Simulation summary

Cu<sub>3</sub>Zn<sub>2</sub>O<sub>5</sub> [R-3m]
functional: MACE-MPA-0 (machine-learned potential)
remark: without LO-TO splitting
highest phonon wavenumber at q = 0 (without LO–TO splitting): 425 cm⁻¹

Ge<sub>3</sub>Sn [P-4m2]
functional: GGA-PBEsol
remark: without LO-TO splitting
highest phonon wavenumber at q = 0 (without LO–TO splitting): 262 cm⁻¹

cotunnite-type barium difluoride
functional: vdW-DF
remark: without LO-TO splitting
highest phonon wavenumber at q = 0 (without LO–TO splitting): 326 cm⁻¹
experiment: BaF2 (fluorite, Fm-3m): highest zone-centre phonon 240.9 cm⁻¹ (single crystal, 300 K, Raman spectroscopy)

nickel disilicide [Fm-3m]
functional: GGA-PBEsol
remark: without LO-TO splitting
highest phonon wavenumber at q = 0 (without LO–TO splitting): 339 cm⁻¹

Zr<sub>2</sub>GeSiTe<sub>8</sub> [Pmmm]
functional: PET-OMAD-S (machine-learned potential)
remark: without LO-TO splitting
highest phonon wavenumber at q = 0 (without LO–TO splitting): 233 cm⁻¹

rutile titanium(IV) oxide [P4<sub>2</sub>/mnm]
functional: r²SCAN
remark: without LO-TO splitting
highest phonon wavenumber at q = 0 (without LO–TO splitting): 812 cm⁻¹
experiment: highest zone-centre phonon 826 cm⁻¹ (rutile, single crystal, B2g mode)

hexagonal close-packed elemental lithium, +2.4% biaxial strain in the (11-20) plane
functional: MEAM (force field)
remark: without LO-TO splitting
highest phonon wavenumber at q = 0 (without LO–TO splitting): 238 cm⁻¹

Mg<sub>2</sub>SnGeO<sub>6</sub> [R3]
functional: MACE-MPA-0 (machine-learned potential)
remark: without LO-TO splitting
highest phonon wavenumber at q = 0 (without LO–TO splitting): 633 cm⁻¹

CdAlTlTe<sub>4</sub> [I-4]
functional: SevenNet-l3i5 (machine-learned potential)
remark: without LO-TO splitting
highest phonon wavenumber at q = 0 (without LO–TO splitting): 288 cm⁻¹

AgScSe<sub>2</sub> [P4/mmm]
functional: PET-OMat-S (machine-learned potential)
remark: without LO-TO splitting
highest phonon wavenumber at q = 0 (without LO–TO splitting): 178 cm⁻¹

antiperovskite Ti<sub>3</sub>AlC
functional: r²SCAN
remark: without LO-TO splitting
highest phonon wavenumber at q = 0 (without LO–TO splitting): 693 cm⁻¹

TiZrO<sub>4</sub> [Cmmm], on the lattice of HfZrO4
functional: GGA-PBEsol
remark: without LO-TO splitting
highest phonon wavenumber at q = 0 (without LO–TO splitting): 693 cm⁻¹
experiment: unstrained TiZrO4 (zirconium titanate, Zr/Ti disordered, Pbcn): highest zone-centre phonon 790 cm⁻¹ (powder, Raman spectroscopy)